Simulation summary

- cubic BiTh (Pm-3m, cubic): DFT-HSE06 theoretical band-gap energy 0.00 eV
- tetragonal Cr2Ta5V (I4/mmm, tetragonal), under biaxial strain of +4.5% in the (110) plane, other dimensions fixed: DFT-HSE06 theoretical band-gap energy 0.00 eV
- BaCoZn3 (Pm-3m): DFT-r2SCAN theoretical band-gap energy 0.00 eV
- tetragonal CrFe5Si2 (I4/mmm, tetragonal): PBEsol+DMFT theoretical band-gap energy 0.00 eV
- trigonal O6PtSrTe (P312, trigonal): r2SCAN+SOC theoretical band-gap energy 2.50 eV
- monoclinic C31H19N3 (Cc, monoclinic), 4.5 GPa: r2SCAN+D3(BJ) (remark: doubtful: the cell isn't fully relaxed) theoretical band-gap energy 2.26 eV
- monoclinic Ni3S (C2/m, monoclinic): SCAN+rVV10 theoretical band-gap energy 0.00 eV
- tetragonal CuFSeSr (P4/nmm, tetragonal): DFT-HSE06 theoretical band-gap energy 2.43 eV; vs measured: CuFSeSr (P4/nmm): optical gap = 2.8 eV (at an unstated temperature, by optical transmission, on a film)
- orthorhombic TaV2 (Cmmm, orthorhombic), uniaxial strain ∥ [100]: +1.6%: vdW-DF-C09 theoretical band-gap energy 0.00 eV; vs measured: unstrained TaV2 (C-15, Fd-3m): band gap = 0 eV (a metal, no gap)
- hexagonal Hg5Pt (P-62m, hexagonal): DFT (LDA) theoretical band-gap energy 0.00 eV
- monoclinic Au5Ni (P2/m, monoclinic): BEEF-vdW theoretical band-gap energy 0.00 eV
- rhombohedral InN7Sc4Y2 (R-3m, rhombohedral), 4.5 GPa: DFT-HSE06 theoretical band-gap energy 1.23 eV
- trigonal Al2Ba2O9SnSr (P-3m1, trigonal), (0001) plane strained biaxially by +1.5%: DFT-PBEsol theoretical band-gap energy 0.00 eV
- hexagonal MnCN2 (manganese carbodiimide) (P-6m2, hexagonal), same cell size and shape as FeCN2: DFT-r2SCAN theoretical band-gap energy 0.28 eV; vs measured: unstrained MnCN2 (R-3m): band gap = 3.4 eV (powder, 295 K, N K-edge X-ray emission and absorption)
- orthorhombic Lu2S2Te (Immm, orthorhombic): DFT (LDA) theoretical band-gap energy 1.24 eV
- cubic AlHf7N2 (Fm-3m, cubic): DFT (LDA) theoretical band-gap energy 0.00 eV